First-principles data

Crystal & Symmetry & Case & experiment & Method & Remark & Result \\
\hline
rock salt ZrN & - & uniaxial strain ε = -1.6% along [001] & - & GGA-PBEsol & - & density of states within about 0.2 eV of the Fermi energy 0.328 states/eV per atom; average Fermi velocity 10.21 10⁵ m/s \\
VMo4Si10 & I4/mmm & +1.6% axial strain along [001] at fixed cross-section & - & GGA-PBEsol & - & density of states within about 0.4 eV of the Fermi energy 0.210 states/eV per atom; total energy per atom referenced to zero strain 4.871 meV/atom; uniaxial tensile stress (negative in compression) 7.408 GPa \\
Ti4MoAl3 & Cm & - & - & EAM (force field) & doubtful; without LO-TO splitting & ω_max(Γ) 279 cm^-1 \\
Li2Ag3In3 & Cm & - & - & PET-OMAD-S (machine-learned potential) & - & formation energy -0.2 eV/atom \\
AgTlI2 & I4/mcm & +1% biaxial strain in the (001) plane & - & HSE06@PBE & - & calculated Eg (direct) 1.787 eV \\
Na6Se2O8FCl & Fm-3m & at the lattice parameters of Na6S2O8FCl & - & MS2 & doubtful & hole effective mass (harmonic mean over directions) 5.001 m0 \\
In3Ga5Se6S2 & P3m1 & - & - & DFT-LDA & - & hole effective mass (harmonic mean over directions) 0.207 m0 \\
Sr2ZnN2 & I4/mmm & +2% biaxial strain in the (001) plane, other dimensions held & - & GGA-PBEsol & - & lowest zone-center optical phonon frequency (negative if imaginary) 109.6 cm^-1 \\
MgZnS2 & R-3m & - & - & SevenNet-0 (machine-learned potential) & - & formation energy -1.0 eV/atom \\
MgP2TiS6 & - & sheet & - & r²SCAN & not the ground state & EA 4.2 eV \\
β-SnF2 & - & uniaxial strain ε = +2% along [100] & SnF2 (P212121): a = 4.989, b = 5.139, c = 8.478 Å (powder, diffraction, on the paper's own axes); unstrained SnF2 (monoclinic, C2/c): density 4.87 g/cm³ (293 K) & rev-vdW-DF2 & - & length of lattice vector a 4.765 Å; b-axis lattice constant 5.328 Å; cell length c 8.239 Å; calculated density 4.976 g/cm³; average nearest-neighbor distance ⟨dNN⟩ 2.146 Å; shortest Sn–neighbor distance in the first coordination shell 2.141 Å \\
perovskite CsCdF3 & - & -1% biaxial strain parallel to (001) & - & SevenNet-0 (machine-learned potential) & - & total energy per atom referenced to zero strain 1.240 meV/atom; mean biaxial stress (tension positive) -1.054 GPa \\
NiIn2 & Fm-3m & - & - & PET-OMat-S (machine-learned potential) & - & arithmetic mean of the Voigt and Reuss shear moduli 30.22 GPa; isotropic Young's modulus in the Voigt–Reuss–Hill (VRH) scheme 79.79 GPa; elastic modulus C11 120.8 GPa; elastic modulus C12 50.64 GPa; elastic modulus C44 27.36 GPa; Poisson's ratio (Hill) 0.320 \\
YScIn2N4 & Cm & +4.5% shear strain between [001] and [010] & - & GLLB-SC & doubtful & hole effective mass (harmonic mean over directions) 0.651 m0 \\
Mn2NiAuAs2 & R3m & at the lattice parameters of Mn2NiAuSb2 & - & LAK & - & magnetization M 1.5 μ_B/atom \\
In3Al2GaSe6 & - & sheet, uniaxial strain of +2.25% parallel to the shortest primitive vector & - & DFT-LDA & doubtful & EA 5.0 eV \\
TiSiO4 & C2/m & -1.5% uniaxial strain along [010] & - & PET-MAD-S 1.6+D3(BJ) (machine-learned potential) & - & volume 10 Å3/atom \\
InGa5N6 & P3m1 & +1.5% biaxial strain parallel to (0001) & - & GFN1-xTB (tight binding) & - & total energy per atom referenced to zero strain 3.603 meV/atom; mean biaxial stress (tension positive) 2.763 GPa \\
TiSnS4 & P-3m1 & +2.4% equibiaxial strain in (0001), other strain components zero & - & PBE+D3(BJ) & without LO-TO splitting & ω_max(Γ) 355 cm^-1 \\
NiAs-type MnSe & - & uniaxial strain ε = +1% along [1-100] & - & GGA-PBE & - & lowest zone-center optical phonon frequency (negative if imaginary) 73.74 cm^-1 \\
Fe6CoNi & Amm2 & - & - & vdW-DF & - & density of states within about 0.2 eV of the Fermi energy 0.942 states/eV per atom; spin polarisation near the Fermi level -39.25 %; largest local spin magnetic moment μ_spin 2.534 μB \\
Nb4VC5 & R-3m & - & - & RPBE & - & density of states within about 0.2 eV of the Fermi energy 0.423 states/eV per atom \\
beta-quartz SiO2 & - & -3% biaxial strain parallel to (0001) & unstrained SiO2 (P42/mnm): optical gap 8.75 eV (single crystal, 290 K, optical absorption threshold) & r2SCAN+rVV10 & - & calculated Eg (direct) 6.113 eV \\
TaNbMoSi6 & P2 & - & - & PET-OMat-S (machine-learned potential) & - & volume 14 Å3/atom \\
monoclinic AgO & - & +1.6% equibiaxial strain in (001), other strain components zero & - & GGA-PBE & - & average nearest-neighbor distance ⟨dNN⟩ 2.073 Å; shortest Ag–neighbor distance in the first coordination shell 2.053 Å; longest Ag–neighbour distance in the first coordination sphere 2.132 Å \\
Tm3Co3Ga8 & Immm & - & - & GGA-PBE & 4f levels left out & calculated band gap on the k-point mesh, which may exceed the true gap (0 if below 0.1 eV) 0.00 eV \\
Nb3AsP2 & C2 & - & - & r²SCAN & - & calculated energy gap 0.0 eV \\
TaWS4 & P-6m2 & +1.6% axial strain along [11-20] at fixed cross-section & - & optB88-vdW & - & density of states within about 0.2 eV of the Fermi energy 0.402 states/eV per atom; total energy per atom referenced to zero strain 3.090 meV/atom; uniaxial tensile stress (negative in compression) 3.272 GPa \\
TaW & Cmmm & uniaxial strain ε = -1.5% along [100] & - & RPBE & - & density of states within about 0.2 eV of the Fermi energy 0.756 states/eV per atom; average Fermi velocity 6.300 10⁵ m/s; total energy per atom referenced to zero strain 2.357 meV/atom; uniaxial tensile stress (negative in compression) -3.236 GPa \\
Mg16EuAl12 & I-43m & - & - & PBE+U & - & formation energy -0.1 eV/atom \\
Ge4SSe2Te & Pm & -1% uniaxial strain along [010] & - & rev-vdW-DF2 & - & volume 24 Å3/atom \\
MnNiC2O6 & R-3 & - & - & GGA-PBEsol & - & magnetization M 0.3 μ_B/atom \\